- rhombohedral GeSe [R3m], sheet, 2 layers: GGA-PBE computed bandgap 0.97 eV [experiment: GeSe (Pnma): band gap = 1.26 eV (nanostructure, 4 layers, diffuse reflectance)]
- wurtzite BN(11-20) surface, 5.1 Å thick film: HSE06@PBE computed bandgap 5.43 eV [experiment: bulk BN (hexagonal, P63/mmc): band gap = 5.97 eV (single crystal)]
- ramsdellite MnO2 [Pnma], (001) surface, 9.2 Å film: GGA-PBE (remark: not the ground state) computed bandgap 0.42 eV [experiment: bulk MnO2 (β): band gap = 0.26 eV (thermal gap from intrinsic conduction, intrinsic conductivity vs temperature)]
- CsK3Pd2Cl8 [Fmmm]: GGA-PBEsol computed bandgap 1.58 eV
- InCl [Cmcm], (001) surface, 13.4 Å film: r²SCAN computed bandgap 1.97 eV
- MgO3Ti [No. 12]: rSCAN computed bandgap 3.13 eV [experiment: MgO3Ti (geikielite, R-3): band gap = 3.7 eV]
- BiCdClS2(0 0 1) surface [No. 62], 18.8 Å thick film: HSE06@PBE computed bandgap 1.86 eV
- GeSSe3Sn [No. 8], 2D sheet, 4-layer stack: PBE+D3(BJ) computed bandgap 0.17 eV
- AlO3Sc [No. 155]: HSEsol computed bandgap 6.34 eV
- Au(0 0 1) surface [No. 139], 5.7 Å thick film: GGA-PBEsol computed bandgap 0.00 eV [experiment: bulk Au (Fm-3m): band gap = 0 eV (a metal, no gap)]
- epsilon-FeSi-type NiSi(0 0 1) surface, 9.0 Å thick film: PW91 computed bandgap 0.00 eV [experiment: bulk NiSi (Pnma): band gap = 0 eV (a metal, no gap)]
- ordered InP0.75As0.25 [No. 8]: HSE06@PBE computed bandgap 1.02 eV
- AlAs2Ga3P2 [No. 6]: GGA-PBEsol computed bandgap 0.98 eV
- BiInTe3 [No. 12], 2D sheet, 2-layer stack: PBE0 (remark: doubtful: the cells may differ in a second way, such as a distortion that only some of them made, so their differences needn't come from the stated change) computed bandgap 1.06 eV
- cubic SrTiO3 [Pm-3m]: PW91 computed bandgap 1.80 eV [experiment: band gap = 3.25 eV (perovskite, indirect)]
- Bi2Te3 [R-3m], sheet, 2 layers: PBE+D3 computed bandgap 0.51 eV [experiment: Bi2Te3 (rhombohedral tetradymite, R-3m): band gap = 0.14 eV (film, 10 layers, 300 K, ARPES)]
- vacancy-ordered double perovskite Cs2WCl6 [Fm-3m]: vdW-DF-C09 computed bandgap 0.00 eV
- Pd2Pt3 [No. 12]: LAK computed bandgap 0.00 eV
- Bi4Se3 [C2/m]: HSE (remark: doubtful: the step to a band edge, which was taken from another method's bands, may not hold here) computed bandgap 0.19 eV
- As2SrZn2(11-20) surface [No. 164], 4.3 Å thick film: GGA-PBE computed bandgap 1.33 eV
- CoCuSi2(0 1 0) surface [No. 26], 17.3 Å thick film: GGA-PBE computed bandgap 0.00 eV
- AgMg2(0 0 1) surface [No. 139], 10.1 Å thick film: GGA-PBEsol computed bandgap 0.00 eV
- Ga4In2SSe3Te2, 2D sheet: HSE06@PBE computed bandgap 2.60 eV
- ordered AlAs0.5Sb0.5 [No. 25]: HSE computed bandgap 1.30 eV